First-principles data

At the PBEsol level, ZrSi3C4 (space group R3m) shows a volumetric mass density of 3.922 g/cm³, a mean nearest-neighbor separation of 1.849 Å, an a of 2.974 Å, a cell length c of 37.06 Å and a mean distance between the zirconium site and the 4 closest atoms of 2.133 Å.

According to PBE, SnZrSr2S6 (space group P-3m1) has a volumetric mass density of 3.807 g/cm³, a mean nearest-neighbor separation of 2.672 Å, an a of 6.863 Å, a cell length c of 6.176 Å and a mean distance between the tin site and the 6 closest atoms of 2.545 Å.

At the PBE level, Pb2SSe (space group P4/mmm) shows a volumetric mass density of 7.616 g/cm³, a mean nearest-neighbor separation of 3.056 Å, an a of 4.321 Å, a cell length c of 6.135 Å and a d_min(Pb–any atom) of 3.056 Å.

According to PBE, NiCoAl (space group F-43m) (-0.75% biaxial strain in the (001) plane) has a volumetric mass density of 5.826 g/cm³, a mean nearest-neighbor separation of 2.375 Å, a shortest center-to-vertex distance in the Ni coordination polyhedron of 2.375 Å, a d_max from Ni to its first coordination shell of 2.375 Å and an out-of-plane strain normal to (001) of 1.054 %.

According to PBE, Ta3TiB4 (space group Pm-3m) has a volumetric mass density of 10.93 g/cm³, a mean nearest-neighbor separation of 2.292 Å, an a of 4.584 Å and a mean distance between the boron site and the 6 closest atoms of 2.292 Å.

According to PBE, B2 RhAl (space group Pm-3m) has a volumetric mass density of 7.983 g/cm³, a mean nearest-neighbor separation of 2.599 Å, an a of 3.001 Å and a mean distance between the rhodium site and the 8 closest atoms of 2.599 Å. In experiments on RhAl (Pm-3m), the density is 8.1 g/cm³ (X-ray) and a = 2.99 Å (CsCl type).

At the PBE+D3(BJ) level, SnTe2 (space group P63mc) shows a volumetric mass density of 6.795 g/cm³, a mean nearest-neighbor separation of 3.003 Å, an a of 4.195 Å, a cell length c of 11.99 Å and a mean distance between the tellurium site and the 3 closest atoms of 3.009 Å.

According to PBEsol, AgIrMoW (space group Pmm2) has a volumetric mass density of 15.95 g/cm³, a mean nearest-neighbor separation of 2.748 Å, an a of 2.751 Å, a unit-cell edge length b of 4.464 Å, a cell length c of 4.916 Å and a mean distance between the silver site and the 12 closest atoms of 2.777 Å.

At the PBEsol level, GaWPt2 (space group Fm-3m) shows a volumetric mass density of 17.43 g/cm³, a mean nearest-neighbor separation of 2.711 Å, an a of 6.260 Å and a mean distance between the tungsten site and the 8 closest atoms of 2.711 Å.

According to r²SCAN+D3(BJ), PtAs2 (space group P-3m1) has a volumetric mass density of 10.52 g/cm³, a mean nearest-neighbor separation of 2.519 Å, an a of 3.598 Å, a cell length c of 4.857 Å and a mean distance between the arsenic site and the 3 closest atoms of 2.519 Å. In experiments on PtAs2 (pyrite, Pa-3), the density is 10.58 g/cm³.

According to r2SCAN, Sc2YN3 (space group P21/m) has a volumetric mass density of 4.872 g/cm³, a mean nearest-neighbor separation of 2.266 Å, an a of 5.702 Å, a unit-cell edge length b of 3.284 Å, a cell length c of 8.040 Å and a conventional-cell β of 90.00 degrees.

At the PBEsol level, L12 AlFe3 (space group Pm-3m) (AFM, alternating (111) planes) shows a volumetric mass density of 7.093 g/cm³ and a mean nearest-neighbor separation of 2.484 Å. Experimentally, AlFe3 (Fm-3m) has a density of 6.72 g/cm³.

According to PBEsol, Zr2HfGeO8 (space group P2/m) has a volumetric mass density of 7.387 g/cm³, a mean nearest-neighbor separation of 2.060 Å, an a of 5.938 Å, a unit-cell edge length b of 3.424 Å, a cell length c of 6.500 Å and a conventional-cell β of 107.2 degrees.

At the rev-vdW-DF2 level, CrWS4 (space group P-6m2) shows a volumetric mass density of 5.916 g/cm³, a mean nearest-neighbor separation of 2.355 Å, an a of 3.108 Å, a cell length c of 12.21 Å and a mean distance between the sulfur site and the 3 closest atoms of 2.355 Å.

At the PBEsol level, FeMn2Sb (space group F-43m) (remark: doubtful) shows a volumetric mass density of 9.335 g/cm³, a mean nearest-neighbor separation of 2.551 Å, an a of 5.892 Å and a mean distance between the iron site and the 8 closest atoms of 2.551 Å.

According to PBE+D3(BJ), MgSnO2 (space group P4mm) has a volumetric mass density of 4.251 g/cm³, a mean nearest-neighbor separation of 2.055 Å, an a of 3.865 Å, a cell length c of 4.577 Å and a mean distance between the magnesium site and the 4 closest atoms of 2.001 Å.

At the PBE level, RuPtRh2Al8 (space group C2/m) shows a volumetric mass density of 5.767 g/cm³, a mean nearest-neighbor separation of 2.537 Å, an a of 8.262 Å, a unit-cell edge length b of 6.057 Å, a cell length c of 8.285 Å and a conventional-cell β of 94.39 degrees.

At the PBEsol level, Ga4InP4Sb (space group R3m) shows a volumetric mass density of 4.663 g/cm³, a mean nearest-neighbor separation of 2.399 Å, an a of 4.004 Å, a cell length c of 49.19 Å and a mean distance between the phosphorus site and the 4 closest atoms of 2.429 Å.

According to PBE, Zr2Ca3O7 (space group I4/mmm) has a volumetric mass density of 3.981 g/cm³, a mean nearest-neighbor separation of 2.156 Å, an a of 4.134 Å, a cell length c of 20.24 Å and a mean distance between the Ca site and its first-shell neighbors of 2.810 Å.

According to r2SCAN, bcc Pb has a volumetric mass density of 11.05 g/cm³, a mean nearest-neighbor separation of 3.432 Å, an a of 3.963 Å and a mean distance between the lead site and the 8 closest atoms of 3.432 Å. When Pb (cubic close-packed, Fm-3m) is measured, the density is 11.3 g/cm³.

According to PBE+D3(BJ), AsSbSeTe2 (space group R3m) has a volumetric mass density of 6.413 g/cm³, a mean nearest-neighbor separation of 2.886 Å, an a of 4.069 Å, a cell length c of 28.76 Å and a mean distance between the arsenic site and the 6 closest atoms of 2.840 Å.

According to PBE, cubic SnCaO3 has a volumetric mass density of 5.107 g/cm³, a mean nearest-neighbor separation of 2.202 Å, an a of 4.066 Å and a mean distance between the tin site and the 6 closest atoms of 2.033 Å. When SnCaO3 (Pm-3m) is measured, a = 3.945 Å (diffraction). When SnCaO3 (perovskite type, Pnma) is measured, the density is 5.572 g/cm³ (X-ray cell volume).

At the PBEsol level, AgCuCo (space group P3m1) (remark: not the ground state) shows a volumetric mass density of 9.828 g/cm³, a mean nearest-neighbor separation of 2.532 Å, an a of 2.639 Å, a cell length c of 6.452 Å and a mean distance between the cobalt site and the 12 closest atoms of 2.618 Å.

At the r2SCAN level, Cu5Ta (space group R-3c) shows a volumetric mass density of 10.89 g/cm³, a mean nearest-neighbor separation of 2.553 Å, an a of 4.534 Å, a cell length c of 25.64 Å and a mean distance between the tantalum site and the 12 closest atoms of 2.627 Å.